DFT results

r2SCAN+rVV10 predicts that MnP-type NiSi has a bulk modulus B_0 of 185 GPa. Experimentally, NiSi (Pnma) has a bulk modulus of 165 GPa (powder, 300 K, synchrotron X-ray diffraction in a diamond anvil cell). rev-vdW-DF2 predicts that CoP3 skutterudite has a bulk modulus B_0 of 152 GPa. When it is measured, the bulk modulus is 152 GPa (skutterudite). r2SCANh gives rock-salt EuSe (Fm-3m) a bulk modulus B_0 of 45 GPa. In the lab, EuSe (Fm-3m) shows a bulk modulus of 52 GPa (cubic). PBE0, Reuss's bound, as under hydrostatic pressure predicts that CuCrO2 (R-3m) has a bulk modulus B_0 of 163 GPa. Experiment gives it a bulk modulus of 156.7 GPa (powder, high-pressure X-ray diffraction). AM05 gives KCl a bulk modulus B_0 of 16 GPa. As measured, KCl (Fm-3m) has a bulk modulus of 18.4 GPa. AFQMC, under hydrostatic pressure gives chalcopyrite ZnSiP2 (I-42d) (on the r2SCAN structure) (remark: in a supercell of 8 atoms, carried to the infinite crystal by the RPA) a bulk modulus B_0 of 98 GPa. Experimentally, it has a bulk modulus of 97.5 GPa (powder). HSEsol predicts that CoSb3 (Im-3) has a bulk modulus B_0 of 103 GPa. Measurements on CoSb3 (Im-3) find a bulk modulus of 84 GPa (skutterudite). RPBE gives body-centered orthorhombic BeH2 a bulk modulus B_0 of 18 GPa. SCAN predicts that spinel Ge3N4 has a bulk modulus B_0 of 241 GPa. In experiments on it, the bulk modulus is 322 GPa (laser ultrasonics). r2SCAN+D4, Reuss's bound, as under hydrostatic pressure predicts that Li2B4O7 (I4_1cd) has a bulk modulus B_0 of 40 GPa. BEEF-vdW predicts that CsSCN (Pnma) has a bulk modulus B_0 of 10 GPa. In experiments on it, the bulk modulus is 13.2 GPa (adiabatic). rev-vdW-DF2 gives layered LiCoO2 (R-3m) a bulk modulus B_0 of 154 GPa. As measured, it has a bulk modulus of 149 GPa (powder, high-pressure X-ray diffraction). vdW-DF3-opt2 gives eulytite-type Bi4Ge3O12 a bulk modulus B_0 of 58 GPa. rev-vdW-DF2, Reuss's bound, as under hydrostatic pressure predicts that LiN3 (C2/m) has a bulk modulus B_0 of 33 GPa. When LiN3 (C2/m) is measured, the bulk modulus is 19.1 GPa (equation of state). PBE0 gives Ti5Si3 (P6_3/mcm) a bulk modulus B_0 of 159 GPa. In experiments on Ti5Si3 (P63/mcm), the bulk modulus is 140 GPa (single crystal, Hill average of elastic constants measured by resonance). revPBE+D3 gives titanite-type CaSi2O5 (C2/c) a bulk modulus B_0 of 167 GPa. When CaSi2O5 (C2/c) is measured, the bulk modulus is 178.2 GPa (titanite structure, A2/a, isothermal, high-pressure phase, K' fixed at 4, high-pressure X-ray diffraction). vdW-DF3-opt2 gives PdCrO2 (R-3m) a bulk modulus B_0 of 177 GPa. HSE06+D3, Reuss's bound, as under hydrostatic pressure predicts that BaMnF4 (Cmc21) has a bulk modulus B_0 of 54 GPa. r2SCANh, Reuss's bound, as under hydrostatic pressure gives PbFeO(BO3) (Pnma) a bulk modulus B_0 of 62 GPa. PBE0, Reuss's bound, as under hydrostatic pressure gives matlockite-type PbBrF a bulk modulus B_0 of 17 GPa. vdW-DF2 predicts that gamma TiAl has a bulk modulus B_0 of 106 GPa. In experiments on TiAl (γ, P4/mmm), the bulk modulus is 111 GPa. r2SCANh predicts that Ti2CS (P63/mmc) has a bulk modulus B_0 of 195 GPa. Experimentally, it has a bulk modulus of 191 GPa (MAX phase). r2SCAN0 predicts that Mn3Al2Si3O12 (Ia-3d) has a bulk modulus B_0 of 189 GPa. Measurements on it find a bulk modulus of 171.8 GPa (spessartine, powder, static compression XRD). SCAN predicts that α-AgGaO2 has a bulk modulus B_0 of 161 GPa. As measured, AgGaO2 (R-3m) has a bulk modulus of 172 GPa (delafossite, powder, high-pressure X-ray diffraction). BLYP gives ceria (CeO2) (Fm-3m) a bulk modulus B_0 of 161 GPa. Experimentally, CeO2 (Fm-3m) has a bulk modulus of 230 GPa (fluorite). AM05 predicts that normal spinel MgAl2O4 has a bulk modulus B_0 of 187 GPa. In experiments on it, the bulk modulus is 194 GPa (cubic spinel, single crystal, high-pressure single-crystal XRD). vdW-DF-cx gives rock-salt NbC a bulk modulus B_0 of 316 GPa. When it is measured, the bulk modulus is 320 GPa (298 K, isothermal). rev-vdW-DF2 predicts that orthorhombic Cr3C2 has a bulk modulus B_0 of 331 GPa. Experimentally, it has a bulk modulus of 319 GPa (polycrystal, ultrasonic interferometry). HSE06+D3 predicts that α-Fe2O3 (R-3c) has a bulk modulus B_0 of 227 GPa. In experiments on Fe2O3 (R-3c), the bulk modulus is 228 GPa (hematite, isothermal, pressure derivative assumed 4, XRD). PBE+D3 predicts that fluorite-type SrCl2 (Fm-3m) has a bulk modulus B_0 of 37 GPa. Experiment gives it a bulk modulus of 36.81 GPa (fluorite, single crystal, 298 K, adiabatic, Hill average from single-crystal elastic constants, Brillouin scattering). r2SCAN+rVV10 gives chalcopyrite AgGaS2 (I-42d) a bulk modulus B_0 of 72 GPa. When AgGaS2 (I-42d) is measured, the bulk modulus is 67 GPa (chalcopyrite). rVV10 predicts that rock-salt RbF has a bulk modulus B_0 of 32 GPa. In the lab, it shows a bulk modulus of 30.1 GPa (4.2 K).